Within PBEsol, Lu (lutetium) in No. 194 (at 1.5 GPa) is found to have a volume per atom of 26.8 A^3/atom. In the lab, Lu (P63/mmc) at ambient pressure shows a volume of 29.50 Å³/atom (diffraction). Within MEAM (force field), Al (aluminum) in No. 225 (-2% uniaxial strain along [001]) is found to have a volume per atom of 16.4 A^3/atom. In the lab, unstrained Al (Fm-3m) shows a volume of 16.60 Å³/atom (diffraction).